Relaxed structures from a DFT study of Ce on B's site in BP (F-43m)

They can include metastable forms and reference structures, such as a clean host or a free molecule. Learned potentials proposed many of the starting structures, and made any amorphous part.

A periodic cell (B26CeP27, charge +1), relaxed in r2SCAN:
54
Lattice="-6.8043 0 6.8043 0 6.8043 6.8043 -6.8043 6.8043 0" pbc="T T T"
Ce -6.823 6.829 0.771
P -3.4 3.404 3.352
P -5.684 5.686 3.383
P -7.923 7.928 3.388
B -2.27 2.277 4.497
B -4.532 4.533 4.495
B -6.802 6.806 4.536
P -5.687 3.409 5.612
P -7.944 5.665 5.644
P -3.409 5.689 5.61
P -10.198 7.924 5.612
P -5.661 7.947 5.644
P -7.919 10.205 5.614
B -4.504 2.304 6.673
B -2.301 4.506 6.673
B -6.794 4.54 6.773
B -9.071 6.814 6.774
B -4.535 6.798 6.773
B -6.81 9.073 6.774
P -7.925 3.403 7.887
P -10.207 5.68 7.887
P -5.668 5.673 7.904
P -7.937 7.94 7.903
P -3.398 7.93 7.887
P -10.206 10.209 7.875
P -5.677 10.209 7.887
P -11.955 8.456 8.322
P -8.452 11.961 8.32
B -9.072 4.536 9.036
B -6.803 6.806 9.035
B -9.06 9.064 9.048
B -4.532 9.076 9.035
B -6.801 2.344 9.111
B -4.546 4.55 9.051
B -11.274 6.802 9.106
B -2.335 6.807 9.111
B -6.801 11.273 9.104
P -7.937 5.671 10.156
P -10.165 7.94 10.211
P -5.667 7.941 10.155
P -7.934 10.166 10.212
P -12.475 10.255 10.218
P -10.248 12.477 10.216
B -6.808 4.546 11.303
B -9.071 6.8 11.293
B -4.538 6.812 11.299
B -11.331 9.083 11.335
B -6.796 9.072 11.296
B -9.078 11.333 11.335
P -7.971 7.968 12.323
P -12.444 12.456 12.342
P -10.203 10.207 12.468
B -9.055 9.059 13.56
B -11.351 11.354 13.562

A periodic cell (B26CeP27, charge +1, atomic moments summing to 1.4 μB), relaxed in r2SCAN with forces of up to 0.50 eV/Å left:
54
Lattice="-6.8043 0 6.8043 0 6.8043 6.8043 -6.8043 6.8043 0" pbc="T T T"
Ce -6.816 6.817 0.798
P -3.401 3.405 3.343
P -5.682 5.684 3.369
P -7.925 7.931 3.374
B -2.265 2.272 4.48
B -4.537 4.538 4.478
B -6.803 6.806 4.525
P -5.68 3.418 5.602
P -7.94 5.668 5.642
P -3.421 5.683 5.599
P -10.185 7.931 5.601
P -5.666 7.945 5.642
P -7.926 10.196 5.604
B -4.494 2.308 6.637
B -2.309 4.502 6.636
B -6.79 4.54 6.771
B -9.068 6.818 6.771
B -4.538 6.795 6.772
B -6.815 9.073 6.772
P -7.923 3.405 7.888
P -10.201 5.682 7.889
P -5.67 5.674 7.907
P -7.936 7.939 7.907
P -3.403 7.929 7.889
P -5.681 10.208 7.887
P -10.205 10.209 7.961
P -11.927 8.485 8.278
P -8.484 11.932 8.277
B -9.068 4.538 9.033
B -6.803 6.807 9.041
B -4.537 9.075 9.033
B -6.79 2.344 9.103
B -4.561 4.564 9.08
B -11.269 6.816 9.096
B -2.34 6.797 9.102
B -9.044 9.049 9.08
B -6.815 11.271 9.099
P -7.939 5.671 10.16
P -10.165 7.934 10.225
P -5.667 7.943 10.16
P -7.928 10.165 10.229
P -12.481 10.255 10.232
P -10.248 12.482 10.229
B -6.813 4.551 11.31
B -9.069 6.795 11.3
B -4.538 6.819 11.303
B -11.332 9.083 11.339
B -6.793 9.064 11.308
B -9.077 11.334 11.339
P -7.979 7.967 12.341
P -12.432 12.451 12.347
P -10.204 10.208 12.471
B -9.06 9.062 13.565
B -11.348 11.354 13.566

A periodic cell (B26CeP27, charge -1, atomic moments summing to 1.3 μB), relaxed in r2SCAN with forces of up to 0.47 eV/Å left:
54
Lattice="-6.8043 0 6.8043 0 6.8043 6.8043 -6.8043 6.8043 0" pbc="T T T"
Ce -6.9 6.873 0.819
B -0.006 2.325 2.326
B -6.783 4.482 2.307
P -3.397 3.408 3.352
P -5.683 5.67 3.374
P -7.941 7.946 3.417
B -2.277 2.278 4.503
B -4.529 4.544 4.49
B -6.797 6.805 4.531
P -5.68 3.405 5.594
P -7.936 5.661 5.64
P -3.39 5.691 5.599
P -10.209 7.928 5.603
P -5.663 7.942 5.642
P -7.925 10.217 5.608
B -4.505 2.302 6.651
B -2.286 4.524 6.657
B -6.785 4.53 6.772
B -9.075 6.812 6.767
B -4.526 6.795 6.769
B -6.81 9.079 6.77
P -7.917 3.393 7.893
P -10.212 5.679 7.888
P -5.663 5.665 7.9
P -7.938 7.945 7.9
P -3.381 7.918 7.895
P -10.204 10.214 7.887
P -5.678 10.21 7.894
P -11.907 8.506 8.321
P -8.499 11.896 8.345
B -9.067 4.537 9.03
B -6.798 6.807 9.032
B -9.061 9.063 9.047
B -4.529 9.07 9.029
B -4.548 4.543 9.052
B -11.291 6.802 9.084
B -2.331 6.802 9.131
P -7.934 5.67 10.161
P -10.179 7.935 10.185
P -5.664 7.938 10.16
P -12.482 10.243 10.212
P -7.921 10.177 10.194
P -10.246 12.473 10.215
B -6.791 4.544 11.312
B -9.077 6.819 11.281
B -4.541 6.794 11.31
B -11.33 9.075 11.333
B -6.8 9.086 11.287
B -9.075 11.327 11.334
P -7.972 7.982 12.312
P -12.454 12.461 12.387
P -10.199 10.2 12.463
B -9.054 9.057 13.555
B -11.342 11.341 13.561

A periodic cell (B26CeP27, atomic moments summing to 0.9 μB), relaxed in r2SCAN with forces of up to 0.39 eV/Å left:
54
Lattice="-6.8043 0 6.8043 0 6.8043 6.8043 -6.8043 6.8043 0" pbc="T T T"
Ce -6.811 6.818 0.799
P -3.401 3.405 3.349
P -5.67 5.673 3.384
P -7.937 7.942 3.389
B -2.274 2.279 4.501
B -4.529 4.531 4.499
B -6.803 6.806 4.525
P -5.685 3.402 5.607
P -7.942 5.668 5.644
P -3.4 5.688 5.605
P -10.207 7.926 5.606
P -5.664 7.945 5.644
P -7.921 10.212 5.608
B -4.512 2.297 6.655
B -2.291 4.513 6.655
B -6.793 4.535 6.771
B -9.076 6.816 6.771
B -4.529 6.796 6.771
B -6.812 9.078 6.771
P -7.928 3.401 7.89
P -10.211 5.682 7.89
P -5.668 5.672 7.901
P -7.938 7.941 7.901
P -3.393 7.93 7.891
P -10.205 10.209 7.889
P -5.676 10.212 7.89
P -11.913 8.503 8.345
P -8.497 11.915 8.344
B -9.071 4.54 9.033
B -6.802 6.807 9.035
B -9.057 9.062 9.05
B -4.534 9.073 9.033
B -6.81 2.34 9.114
B -4.549 4.551 9.051
B -11.277 6.799 9.108
B -2.331 6.813 9.113
B -6.795 11.275 9.108
P -7.937 5.673 10.16
P -10.167 7.94 10.203
P -5.668 7.941 10.16
P -7.935 10.169 10.204
P -12.476 10.25 10.208
P -10.245 12.477 10.207
B -6.8 4.54 11.3
B -9.074 6.811 11.294
B -4.534 6.802 11.297
B -11.335 9.08 11.333
B -6.806 9.076 11.296
B -9.075 11.337 11.333
P -7.974 7.974 12.334
P -12.438 12.447 12.344
P -10.204 10.208 12.458
B -9.063 9.067 13.557
B -11.345 11.349 13.558

A periodic cell (B26CeP27, charge +2, atomic moments summing to 0.8 μB), relaxed in r2SCAN with forces of up to 0.79 eV/Å left:
54
Lattice="-6.8043 0 6.8043 0 6.8043 6.8043 -6.8043 6.8043 0" pbc="T T T"
Ce -6.828 6.804 0.787
P -3.401 3.404 3.34
P -5.691 5.695 3.367
P -7.915 7.919 3.371
B -2.263 2.271 4.472
B -4.538 4.539 4.47
B -6.802 6.807 4.527
P -5.679 3.429 5.607
P -7.938 5.671 5.645
P -3.431 5.683 5.604
P -10.175 7.931 5.605
P -5.667 7.943 5.645
P -7.926 10.185 5.608
B -4.482 2.319 6.645
B -2.319 4.491 6.644
B -6.792 4.545 6.774
B -9.065 6.816 6.775
B -4.541 6.798 6.774
B -6.812 9.069 6.774
P -7.923 3.408 7.887
P -10.201 5.684 7.888
P -5.673 5.678 7.908
P -7.932 7.936 7.908
P -3.405 7.928 7.889
P -5.68 10.204 7.887
P -10.204 10.211 7.981
P -11.957 8.455 8.239
P -8.446 11.967 8.234
B -9.07 4.538 9.034
B -6.802 6.807 9.044
B -4.535 9.074 9.034
B -6.776 2.348 9.092
B -4.568 4.572 9.089
B -11.268 6.829 9.089
B -2.341 6.783 9.092
B -9.037 9.043 9.088
B -6.827 11.267 9.088
P -7.94 5.669 10.157
P -10.164 7.938 10.237
P -5.665 7.944 10.158
P -7.93 10.166 10.241
P -12.479 10.255 10.243
P -10.247 12.481 10.241
B -6.823 4.552 11.31
B -9.068 6.784 11.3
B -4.541 6.829 11.305
B -11.331 9.084 11.347
B -6.782 9.063 11.308
B -9.078 11.333 11.347
P -7.981 7.971 12.33
P -12.434 12.45 12.34
P -10.205 10.208 12.481
B -9.056 9.058 13.569
B -11.353 11.358 13.57

A periodic cell (B63CeP64, charge +1), relaxed in r2SCAN with forces of up to 0.25 eV/Å left:
128
Lattice="-9.0723 0 9.0723 0 9.0723 9.0723 -9.0723 9.0723 0" pbc="T T T"
B -2.263 2.266 0.021
B -4.523 4.523 0.01
Ce -8.638 8.579 0.508
B -4.55 2.28 2.279
B -6.811 4.548 2.278
B -2.281 4.554 2.279
B -4.552 6.814 2.275
B -2.361 0.039 2.359
B -0.031 2.371 2.359
P -3.413 3.415 3.408
P -5.682 5.683 3.406
P -7.963 7.963 3.434
P -10.213 10.22 3.426
B -4.545 0.016 4.547
B -6.809 2.281 4.536
B -2.282 2.284 4.548
B -4.546 4.547 4.542
B -0.014 4.545 4.545
B -6.811 6.811 4.541
B -2.281 6.811 4.535
B -9.079 4.516 4.573
B -11.355 6.808 4.564
B -9.089 9.089 4.563
B -4.522 9.079 4.567
B -6.808 11.355 4.561
P -5.68 3.415 5.674
P -7.95 5.679 5.679
P -3.413 5.682 5.674
P -10.217 7.943 5.69
P -5.678 7.951 5.679
P -12.481 10.215 5.678
P -7.941 10.218 5.69
P -10.213 12.483 5.679
B -6.729 0.036 6.72
B -0.03 6.731 6.717
B -9.065 2.264 6.826
B -4.538 2.284 6.805
B -11.336 4.529 6.826
B -2.281 4.541 6.805
B -6.809 4.553 6.808
B -13.601 6.809 6.808
B -9.078 6.812 6.818
B -4.55 6.81 6.809
B -11.347 9.084 6.814
B -6.811 9.079 6.818
B -2.263 9.068 6.824
B -9.083 11.347 6.814
B -4.528 11.336 6.825
B -6.808 13.601 6.806
P -7.94 3.425 7.942
P -5.678 5.68 7.947
P -12.473 7.943 7.943
P -3.42 7.943 7.942
P -14.734 10.218 7.941
P -10.212 10.213 7.949
P -12.481 12.483 7.946
P -7.941 12.472 7.943
P -10.212 14.736 7.941
P -10.209 5.676 7.952
P -7.944 7.945 7.95
P -5.673 10.21 7.952
B -2.362 6.729 9.049
B -6.727 2.369 9.052
B -9.073 4.548 9.087
B -4.544 4.542 9.073
B -11.344 6.813 9.082
B -6.81 6.812 9.082
B -13.601 9.09 9.07
B -9.078 9.079 9.082
B -4.544 9.074 9.087
B -11.347 11.347 9.077
B -6.811 11.344 9.082
B -9.089 13.599 9.071
P -10.218 3.426 10.22
P -12.484 5.682 10.21
P -7.941 5.682 10.218
P -10.21 7.945 10.216
P -5.679 7.943 10.218
P -14.735 7.966 10.194
P -12.472 10.218 10.218
P -7.944 10.211 10.216
P -3.42 10.22 10.219
P -14.702 12.525 10.211
P -10.217 12.471 10.219
P -5.679 12.483 10.211
P -12.524 14.701 10.208
P -7.963 14.728 10.197
P -16.735 10.628 10.493
P -10.652 16.69 10.542
B -9.078 6.812 11.349
B -11.344 9.079 11.349
B -6.81 9.079 11.349
B -9.078 11.344 11.349
B -6.806 4.553 11.353
B -4.549 6.809 11.352
B -15.822 9.133 11.411
B -13.6 11.353 11.352
B -11.354 13.597 11.353
B -9.127 15.805 11.427
P -10.214 5.681 12.481
P -7.941 7.943 12.479
P -12.484 7.951 12.48
P -14.703 10.229 12.531
P -10.209 10.209 12.485
P -5.678 10.214 12.482
P -17.02 12.528 12.531
P -12.472 12.47 12.499
P -7.95 12.482 12.482
P -14.744 14.747 12.487
P -10.229 14.693 12.541
P -12.524 17.025 12.532
B -6.806 6.808 13.609
B -9.073 9.075 13.614
B -11.335 11.335 13.633
B -13.609 13.61 13.623
P -10.218 7.942 14.736
P -7.94 10.22 14.737
P -17.02 14.704 14.706
P -14.703 17.022 14.709
P -12.464 10.199 14.769
P -14.734 12.472 14.762
P -10.199 12.462 14.773
P -12.472 14.735 14.763
P -16.744 16.749 16.613
P -10.213 10.216 17.019
P -12.465 12.466 17.034
P -14.704 14.704 17.005
B -15.824 15.824 18.103

A periodic cell (B63CeP64, atomic moments summing to 0.8 μB), relaxed in r2SCAN:
128
Lattice="-9.0723 0 9.0723 0 9.0723 9.0723 -9.0723 9.0723 0" pbc="T T T"
B -2.274 2.265 0.008
B -4.528 4.527 0.005
Ce -8.56 8.744 0.566
B -2.277 4.542 2.276
B -6.821 4.556 2.268
B -4.549 6.811 2.274
B -2.369 0.023 2.354
B -0.046 2.339 2.352
P -3.414 3.409 3.407
P -5.685 5.682 3.403
P -7.962 7.961 3.433
P -10.224 10.205 3.421
B -4.547 0.007 4.544
B -2.283 2.276 4.548
B -4.55 4.544 4.538
B -0.014 4.543 4.548
B -6.814 6.809 4.543
B -2.281 6.807 4.534
B -9.084 4.522 4.565
B -11.355 6.809 4.557
B -9.089 9.086 4.564
B -4.508 9.08 4.581
B -6.808 11.355 4.569
P -5.681 3.409 5.673
P -7.949 5.673 5.681
P -3.415 5.676 5.673
P -10.218 7.94 5.689
P -5.676 7.948 5.68
P -12.484 10.21 5.677
P -7.944 10.217 5.691
P -10.216 12.479 5.676
B -6.735 0.02 6.716
B -0.033 6.73 6.723
B -9.079 2.263 6.816
B -4.541 2.275 6.806
B -11.34 4.529 6.821
B -6.812 4.542 6.812
B -2.283 4.533 6.804
B -13.605 6.809 6.806
B -9.08 6.807 6.817
B -4.553 6.806 6.809
B -11.348 9.079 6.814
B -6.812 9.076 6.817
B -2.265 9.07 6.822
B -9.083 11.346 6.814
B -4.532 11.338 6.823
B -6.811 13.606 6.81
P -7.946 3.404 7.942
P -5.678 5.673 7.947
P -12.473 7.94 7.943
P -7.945 7.941 7.948
P -3.419 7.939 7.94
P -14.741 10.204 7.934
P -10.214 10.212 7.946
P -12.484 12.478 7.944
P -7.946 12.475 7.943
P -10.22 14.736 7.935
P -10.21 5.669 7.951
P -5.676 10.209 7.95
B -6.737 2.336 9.041
B -2.361 6.729 9.049
B -9.075 4.535 9.085
B -4.541 4.54 9.074
B -11.345 6.807 9.081
B -6.813 6.807 9.08
B -13.599 9.087 9.07
B -9.08 9.077 9.08
B -4.547 9.072 9.084
B -11.347 11.346 9.077
B -6.814 11.345 9.081
B -9.092 13.604 9.068
P -10.218 3.405 10.214
P -12.482 5.674 10.211
P -7.945 5.676 10.215
P -10.213 7.942 10.214
P -5.682 7.94 10.215
P -14.733 7.963 10.196
P -12.471 10.216 10.216
P -7.946 10.211 10.214
P -3.422 10.216 10.216
P -14.709 12.514 10.198
P -10.217 12.475 10.214
P -5.683 12.486 10.21
P -12.521 14.706 10.202
P -7.971 14.749 10.188
P -10.616 16.725 10.494
P -16.556 10.732 10.676
B -6.811 4.548 11.348
B -9.081 6.807 11.346
B -4.552 6.804 11.349
B -11.344 9.076 11.347
B -6.813 9.076 11.347
B -9.08 11.344 11.346
B -4.554 11.35 11.347
B -11.351 13.604 11.35
B -13.593 11.354 11.353
B -9.129 15.824 11.407
B -15.776 9.107 11.457
P -10.214 5.673 12.481
P -12.483 7.948 12.483
P -7.945 7.939 12.477
P -10.21 10.209 12.483
P -5.681 10.211 12.48
P -17.034 12.516 12.524
P -12.469 12.476 12.493
P -7.952 12.486 12.478
P -14.749 14.742 12.482
P -10.222 14.71 12.524
P -12.528 17.024 12.524
P -14.682 10.229 12.551
B -6.81 6.803 13.607
B -9.076 9.071 13.612
B -11.337 11.337 13.629
B -6.814 11.351 13.605
B -13.612 13.609 13.62
P -10.22 7.938 14.738
P -7.943 10.215 14.736
P -17.026 14.707 14.711
P -14.711 17.02 14.706
P -12.459 10.199 14.773
P -14.74 12.476 14.764
P -10.201 12.466 14.763
P -12.475 14.738 14.758
P -16.775 16.764 16.639
P -10.222 10.216 17.011
P -12.472 12.469 17.032
P -14.715 14.716 17.011
B -15.837 15.835 18.099

A periodic cell (B63CeP64, charge +2, atomic moments summing to 0.8 μB), relaxed in r2SCAN with forces of up to 0.36 eV/Å left:
128
Lattice="-9.0723 0 9.0723 0 9.0723 9.0723 -9.0723 9.0723 0" pbc="T T T"
B -2.265 2.265 0
B -4.54 4.54 0.013
Ce -9.008 8.998 0.75
B -4.537 2.267 2.275
B -6.811 4.542 2.277
B -2.266 4.537 2.276
B -4.541 6.811 2.277
P -3.403 3.404 3.399
P -5.672 5.672 3.401
P -7.955 7.955 3.439
P -10.189 10.19 3.426
B -6.801 2.274 4.531
B -2.273 2.273 4.532
B -4.537 4.537 4.536
B -6.798 6.799 4.539
B -2.273 6.802 4.532
B -4.553 0.011 4.559
B -9.065 4.512 4.571
B -0.01 4.554 4.56
B -11.353 6.794 4.581
B -9.074 9.074 4.577
B -4.513 9.066 4.57
B -6.795 11.352 4.58
P -5.67 3.405 5.666
P -7.943 5.675 5.677
P -3.405 5.67 5.666
P -10.213 7.934 5.7
P -5.675 7.944 5.678
P -12.468 10.204 5.672
P -7.934 10.214 5.7
P -10.204 12.47 5.673
B -6.774 0.021 6.762
B -9.059 2.285 6.785
B -4.525 2.277 6.793
B -11.337 4.53 6.828
B -6.798 4.547 6.798
B -2.276 4.526 6.795
B -13.617 6.811 6.826
B -9.07 6.804 6.82
B -4.546 6.799 6.798
B -0.018 6.777 6.766
B -11.343 9.077 6.819
B -6.804 9.07 6.821
B -2.283 9.061 6.787
B -9.077 11.343 6.819
B -4.531 11.337 6.828
B -6.811 13.617 6.826
P -7.94 3.427 7.926
P -5.676 5.677 7.939
P -3.426 7.942 7.927
P -14.716 10.207 7.922
P -12.47 12.471 7.937
P -10.206 14.719 7.924
P -10.207 5.674 7.952
P -12.474 7.941 7.951
P -7.94 7.94 7.952
P -10.207 10.208 7.951
P -5.674 10.208 7.952
P -7.94 12.475 7.951
B -6.707 2.364 9.001
B -4.537 4.535 9.048
B -2.365 6.708 9.004
B -9.062 4.545 9.079
B -11.339 6.809 9.084
B -6.805 6.805 9.08
B -13.602 9.087 9.078
B -9.073 9.073 9.084
B -4.545 9.063 9.079
B -11.341 11.341 9.08
B -6.809 11.34 9.085
B -9.087 13.601 9.078
P -10.197 3.412 10.204
P -12.476 5.676 10.211
P -7.937 5.68 10.217
P -10.206 7.941 10.216
P -5.68 7.937 10.217
P -14.739 7.96 10.205
P -12.466 10.211 10.218
P -7.941 10.207 10.216
P -3.411 10.197 10.203
P -14.687 12.53 10.218
P -10.211 12.467 10.218
P -5.675 12.477 10.211
P -12.533 14.685 10.219
P -7.961 14.74 10.205
P -16.52 10.707 10.58
P -10.715 16.513 10.591
B -9.072 6.808 11.349
B -11.339 9.074 11.35
B -6.808 9.073 11.349
B -9.074 11.339 11.35
B -6.799 4.558 11.356
B -4.561 6.798 11.357
B -15.797 9.103 11.42
B -13.586 11.347 11.36
B -18.128 11.412 11.402
B -11.348 13.584 11.361
B -9.103 15.795 11.423
B -11.412 18.13 11.404
P -10.206 5.674 12.478
P -12.474 7.943 12.48
P -7.941 7.941 12.482
P -10.206 10.207 12.483
P -5.673 10.207 12.478
P -16.996 12.527 12.544
P -12.47 12.469 12.506
P -7.942 12.475 12.48
P -14.749 14.747 12.502
P -12.528 16.994 12.544
P -14.684 10.225 12.555
P -10.226 14.682 12.557
B -6.812 6.812 13.622
B -9.073 9.073 13.612
B -11.333 11.332 13.629
B -13.609 13.609 13.631
P -10.215 7.936 14.731
P -7.934 10.216 14.73
P -17.015 14.734 14.743
P -14.732 17.015 14.741
P -12.476 10.203 14.757
P -14.735 12.485 14.779
P -10.202 12.476 14.757
P -12.485 14.735 14.781
P -16.935 16.942 16.846
P -10.255 10.26 16.911
P -12.48 12.48 17.035
P -14.745 14.745 17.034
B -15.89 15.89 18.141

A periodic cell (B63CeP64, atomic moments summing to 0.8 μB), relaxed in r2SCAN with forces of up to 0.28 eV/Å left:
128
Lattice="-9.0723 0 9.0723 0 9.0723 9.0723 -9.0723 9.0723 0" pbc="T T T"
B -2.271 2.268 0.006
B -4.529 4.529 0.002
Ce -8.573 8.691 0.558
B -4.551 2.278 2.272
B -0.041 2.342 2.349
B -2.275 4.545 2.273
B -6.816 4.553 2.268
B -4.547 6.812 2.271
B -2.361 0.028 2.351
P -3.41 3.411 3.404
P -5.681 5.683 3.401
P -7.955 7.96 3.433
P -10.219 10.209 3.416
B -4.544 0.007 4.542
B -6.81 2.278 4.53
B -2.278 2.273 4.546
B -4.545 4.542 4.538
B -0.01 4.54 4.548
B -6.808 6.808 4.543
B -2.277 6.807 4.532
B -9.08 4.519 4.564
B -11.353 6.806 4.557
B -9.086 9.085 4.561
B -4.507 9.08 4.576
B -6.806 11.353 4.566
P -5.677 3.41 5.672
P -7.945 5.674 5.678
P -3.41 5.678 5.671
P -10.216 7.942 5.686
P -5.67 7.949 5.678
P -12.479 10.214 5.675
P -7.941 10.218 5.689
P -10.213 12.481 5.675
B -6.732 0.024 6.717
B -0.03 6.727 6.717
B -9.074 2.266 6.815
B -4.535 2.274 6.804
B -11.338 4.53 6.819
B -6.807 4.542 6.81
B -2.279 4.532 6.804
B -13.603 6.807 6.804
B -9.074 6.807 6.814
B -4.547 6.805 6.809
B -11.344 9.079 6.812
B -6.808 9.074 6.815
B -2.262 9.071 6.82
B -9.081 11.345 6.812
B -4.529 11.337 6.821
B -6.808 13.605 6.808
P -7.94 3.409 7.94
P -10.207 5.672 7.948
P -5.673 5.673 7.946
P -12.471 7.943 7.939
P -7.941 7.942 7.947
P -3.414 7.941 7.939
P -14.739 10.206 7.933
P -10.21 10.212 7.945
P -5.673 10.21 7.948
P -12.48 12.48 7.942
P -7.943 12.476 7.94
P -10.213 14.739 7.935
B -6.735 2.336 9.04
B -2.354 6.729 9.045
B -9.072 4.536 9.084
B -11.342 6.807 9.079
B -6.808 6.804 9.079
B -13.597 9.085 9.068
B -9.076 9.075 9.079
B -4.542 9.071 9.083
B -11.344 11.344 9.075
B -6.81 11.344 9.079
B -13.607 13.609 9.075
B -9.088 13.602 9.069
P -10.217 3.412 10.215
P -12.482 5.678 10.208
P -7.94 5.676 10.214
P -10.209 7.942 10.212
P -5.677 7.94 10.214
P -14.733 7.967 10.194
P -12.469 10.218 10.213
P -7.942 10.211 10.211
P -3.417 10.22 10.215
P -14.707 12.512 10.197
P -10.215 12.474 10.212
P -5.679 12.488 10.207
P -12.515 14.706 10.198
P -7.967 14.746 10.189
P -10.627 16.709 10.515
P -16.589 10.712 10.638
B -6.807 4.542 11.348
B -9.076 6.805 11.345
B -4.546 6.802 11.348
B -11.342 9.075 11.345
B -6.808 9.074 11.345
B -9.075 11.343 11.344
B -11.348 13.6 11.349
B -13.592 11.351 11.351
B -9.121 15.813 11.416
B -15.777 9.113 11.451
P -10.21 5.675 12.48
P -7.94 7.94 12.475
P -12.481 7.951 12.481
P -14.685 10.23 12.545
P -10.208 10.21 12.48
P -5.678 10.213 12.478
P -17.032 12.515 12.522
P -12.468 12.476 12.491
P -7.948 12.486 12.476
P -14.746 14.745 12.478
P -10.221 14.706 12.528
P -12.523 17.026 12.522
B -6.805 6.801 13.606
B -9.073 9.071 13.609
B -11.334 11.335 13.628
B -13.61 13.61 13.617
P -10.217 7.941 14.734
P -7.94 10.22 14.733
P -17.024 14.706 14.706
P -14.707 17.022 14.703
P -12.458 10.2 14.769
P -14.737 12.479 14.76
P -10.198 12.468 14.762
P -12.474 14.739 14.756
P -16.776 16.771 16.631
P -10.219 10.23 17.007
P -12.471 12.474 17.029
P -14.715 14.72 17.009
B -15.836 15.835 18.103

A periodic cell (B26CeP27, charge +2, atomic moments summing to 0.8 μB), relaxed in r2SCAN with forces of up to 0.19 eV/Å left:
54
Lattice="-6.8043 0 6.8043 0 6.8043 6.8043 -6.8043 6.8043 0" pbc="T T T"
B -4.542 6.782 2.244
B -4.487 2.277 2.267
B -6.701 4.485 2.305
B -9.089 6.819 2.318
P -3.36 3.41 3.397
P -5.646 5.677 3.4
P -7.905 7.933 3.403
B -6.673 2.306 4.483
B -4.504 4.529 4.528
B -11.266 6.841 4.506
B -6.792 6.788 4.539
B -9.043 9.085 4.54
B -4.546 9.064 4.533
B -9.061 4.535 4.56
P -5.629 3.41 5.672
P -7.923 5.666 5.67
P -3.411 5.683 5.68
P -10.167 7.947 5.663
P -5.664 7.929 5.658
P -7.899 10.203 5.69
Ce -0.708 6.546 6.714
B -9.076 2.312 6.812
B -11.298 4.525 6.826
B -6.786 4.532 6.798
B -9.053 6.8 6.805
B -4.54 6.802 6.812
B -11.339 9.041 6.784
B -6.782 9.057 6.816
B -9.143 11.246 6.834
P -7.909 3.407 7.933
P -10.18 5.67 7.936
P -5.662 5.66 7.935
P -7.925 7.929 7.933
P -3.383 7.918 7.917
P -12.421 7.969 7.943
P -10.271 10.128 7.942
P -5.637 10.188 7.915
P -8.357 11.948 8.479
B -9.047 4.543 9.077
B -6.777 6.812 9.066
B -9.083 9.033 9.066
B -13.596 9.067 9.071
B -11.355 11.322 9.082
P -7.904 5.69 10.196
P -10.263 7.919 10.154
P -5.615 7.929 10.167
P -12.488 10.194 10.201
P -7.933 10.179 10.211
P -10.219 12.461 10.22
B -9.114 6.837 11.263
B -13.567 11.351 11.345
P -8.232 8.386 12.029
P -12.25 12.4 12.332
P -10.222 10.206 12.472

A periodic cell (B26CeP27, charge +2, net moment 1 μB), relaxed in HSE06 with forces of up to 0.17 eV/Å left:
54
Lattice="-6.8043 0 6.8043 0 6.8043 6.8043 -6.8043 6.8043 0" pbc="T T T"
Ce -6.814 6.81 0.825
P -3.401 3.405 3.333
P -5.694 5.698 3.361
P -7.913 7.916 3.365
B -2.261 2.269 4.463
B -4.541 4.541 4.461
B -6.803 6.807 4.526
P -5.679 3.439 5.602
P -7.937 5.672 5.644
P -3.441 5.683 5.598
P -10.165 7.931 5.599
P -5.669 7.942 5.644
P -7.926 10.176 5.603
B -4.473 2.328 6.633
B -2.329 4.483 6.633
B -6.793 4.547 6.776
B -9.062 6.815 6.776
B -4.543 6.798 6.776
B -6.813 9.067 6.776
P -7.925 3.409 7.885
P -10.2 5.683 7.886
P -5.675 5.68 7.91
P -7.93 7.934 7.91
P -3.405 7.929 7.886
P -5.679 10.204 7.885
P -10.205 10.209 8.011
P -11.949 8.465 8.218
P -8.462 11.952 8.22
B -9.068 4.54 9.031
B -6.803 6.807 9.049
B -4.537 9.073 9.031
B -6.772 2.347 9.084
B -4.573 4.576 9.098
B -11.269 6.835 9.08
B -2.339 6.778 9.085
B -9.033 9.038 9.097
B -6.832 11.269 9.081
P -7.941 5.668 10.159
P -10.166 7.934 10.241
P -5.664 7.944 10.159
P -7.926 10.166 10.245
P -12.483 10.253 10.247
P -10.246 12.484 10.245
B -6.824 4.557 11.317
B -9.064 6.783 11.306
B -4.544 6.831 11.31
B -11.333 9.083 11.346
B -6.781 9.059 11.314
B -9.077 11.335 11.346
P -7.976 7.965 12.344
P -12.436 12.455 12.353
P -10.204 10.208 12.48
B -9.056 9.059 13.566
B -11.352 11.357 13.567

A periodic cell (B26CeP27, charge +1), relaxed in HSE06 with forces of up to 0.24 eV/Å left:
54
Lattice="-6.8043 0 6.8043 0 6.8043 6.8043 -6.8043 6.8043 0" pbc="T T T"
Ce -6.824 6.829 0.762
P -3.4 3.404 3.352
P -5.678 5.681 3.39
P -7.928 7.933 3.396
B -2.275 2.28 4.505
B -4.528 4.529 4.503
B -6.802 6.806 4.534
P -5.693 3.407 5.611
P -7.942 5.667 5.645
P -3.406 5.694 5.609
P -10.201 7.919 5.611
P -5.663 7.946 5.645
P -7.914 10.207 5.613
B -4.508 2.3 6.671
B -2.296 4.511 6.671
B -6.796 4.539 6.774
B -9.071 6.812 6.775
B -4.534 6.8 6.774
B -6.809 9.074 6.775
P -7.929 3.403 7.886
P -10.205 5.677 7.887
P -5.67 5.675 7.901
P -7.935 7.938 7.901
P -3.398 7.933 7.887
P -10.206 10.209 7.865
P -5.673 10.208 7.886
P -11.967 8.445 8.318
P -8.441 11.972 8.316
B -9.071 4.536 9.039
B -4.545 4.548 9.044
B -6.803 6.806 9.038
B -9.061 9.066 9.043
B -4.533 9.075 9.039
B -6.806 2.342 9.112
B -11.275 6.797 9.106
B -2.334 6.813 9.112
B -6.796 11.274 9.105
P -7.937 5.671 10.159
P -10.164 7.937 10.209
P -5.668 7.94 10.159
P -7.932 10.165 10.21
P -12.477 10.256 10.216
P -10.249 12.478 10.214
B -6.803 4.55 11.305
B -9.067 6.804 11.295
B -4.542 6.808 11.301
B -11.335 9.078 11.329
B -6.801 9.067 11.298
B -9.073 11.337 11.329
P -7.969 7.965 12.337
P -12.446 12.458 12.355
P -10.204 10.208 12.453
B -9.061 9.065 13.558
B -11.346 11.35 13.561
